CePtPO [P4/nmm] was studied in DFT (PBEsol) (remark: doubtful), where its RI at 193 nm equals 2.125.

NbWMn4 [P-3m1] was studied in r2SCAN meta-GGA, where its bulk elastic modulus equals 292 GPa.

Within HSE06 hybrid DFT, Sr2AlNbO6 [Fm-3m] is found to have a bulk elastic modulus of 186 GPa.

Within r2SCAN meta-GGA, MgInGaTe4 [I-4] is found to have a directionally averaged hole effective mass (harmonic mean) of 0.300 m₀.

LiAlO2 [I-42d] (I-42d order) was studied in rigid-ion Morse (force field), where its V/N equals 10 Å³/atom. Experimentally, LiAlO2 (P41212) has a volume of 10.52 Å³/atom (diffraction).

Within DFT (PBEsol), NaLaNiCuAs2 [P-6m2] (-1.6% biaxial strain in the (0001) plane) is found to have a computed E_gap of 0.0 eV.

In7Pb5 [Pmm2] (+2.25% biaxial strain in the (001) plane, other dimensions held) was studied in r2SCAN meta-GGA (remark: doubtful), where its strain energy equals 7.902 meV atom⁻¹.

BaRh3Cu2 [P6/mmm] was studied in HSEsol, where its N(E) within ~0.2 eV of EF equals 0.678 states/eV per atom, its G_VRH equals 50.53 GPa, its Hill-averaged Young's modulus equals 135.0 GPa, its second-order elastic constant C11 equals 195.2 GPa, its second-order elastic constant C12 equals 120.1 GPa and its second-order elastic constant C13 equals 96.76 GPa.

Within MS1, CsCl-type PdAl is found to have a V/N of 14 Å³/atom.

SrGe3Te4 [Pm] was studied in r2SCAN-L, where its ΔEf equals -0.5 eV atom⁻¹.

Within rev-vdW-DF2, Ge3SSe3Te2 [P3m1] (-3.6% biaxial strain in the (0001) plane, other dimensions held) is found to have a N(E) within ~0.2 eV of EF of 0.412 states/eV per atom, a strain energy of 26.54 meV atom⁻¹ and an average in-plane normal stress (+ tensile, − compressive) of -5.636 GPa.

Within r2SCAN meta-GGA, KAsSe3 [Immm] is found to have a V/N of 32 Å³/atom.

Within DFT (PBEsol), B7As3Sb4 [R3] (-1.2% biaxial strain in the (0001) plane) is found to have a directionally averaged hole effective mass (harmonic mean) of 0.235 m₀, a strain energy of 4.566 meV atom⁻¹ and an average in-plane normal stress (+ tensile, − compressive) of -3.856 GPa.

Within r2SCAN meta-GGA, Hg5ZnSe5Te [Pmm2] is found to have a length of lattice vector a of 4.349 Å, a unit-cell parameter b of 4.373 Å, a cell parameter along the c axis of 18.57 Å, a calculated density of 7.479 g/cm3 and an average nearest-neighbour interatomic distance of 2.649 Å.

rock-salt mercury selenide [Fm-3m] was studied in PBEsol+D3(BJ), where its ΔEf equals -0.1 eV atom⁻¹. When HgSe (α, F-43m) is measured, the formation enthalpy is -57 kJ/mol, or -0.295 eV/atom (298.15 K, evaluated from vapour pressure, emf and solubility data).

Mg2Ge3ZnS6 [P2/m] (on the lattice of Mg2Cd3ZnS6) was studied in r2SCAN meta-GGA, where its average nearest-neighbour interatomic distance equals 2.662 Å and its average distance from the Ge site to its 6 nearest neighbors equals 2.681 Å.